| Crystal | Space group | System | Theory | Remark | Result | expt. |
|---|---|---|---|---|---|---|
| Co2NiSi6(001) | Immm, no. 71 | thickness t = 11.2 Å | PBE | - | density of states within about 0.2 eV of the Fermi level 0.448 states/eV per atom | - |
| SrYCoO4 | I4mm, no. 107 | - | PBEsol | doubtful | density of states within about 0.2 eV of the Fermi level 0.183 states/eV per atom | - |
| ordered Na0.5Li0.5Ga4(010) | C2/m, no. 12 | thickness t = 6.3 Å | PBEsol | doubtful | density of states within about 0.2 eV of the Fermi level 0.385 states/eV per atom | - |
| ordered Hf0.5Ti0.5Si(010) | P2_1/m, no. 11 | thickness t = 9.2 Å | PBE | - | density of states within about 0.2 eV of the Fermi level 0.467 states/eV per atom | - |
| CuSe2 | Pnnm | (010) surface, 12.2 Å film | PBEsol | - | density of states within about 0.2 eV of the Fermi level 0.507 states/eV per atom | - |
| Ni | - | - | AM05 | - | density of states within about 0.2 eV of the Fermi level 1.673 states/eV per atom; mean Fermi velocity 2.851 10⁵ m/s; spin polarisation near the Fermi level -80.17 %; largest spin moment on one atom 0.656 μB | ordered moment = 0.62 μB (for Ni, neutron scattering) |
| Mn3Ge(111) | Pm-3m, no. 221 | thickness t = 4.1 Å | PBEsol | - | density of states within about 0.2 eV of the Fermi level 1.019 states/eV per atom; spin polarisation near the Fermi level 30.17 %; largest spin moment on one atom 0.852 μB | - |
| Te | Pm-3m, no. 221 | - | PBEsol | - | density of states within about 0.2 eV of the Fermi level 0.539 states/eV per atom; mean Fermi velocity 16.31 10⁵ m/s | - |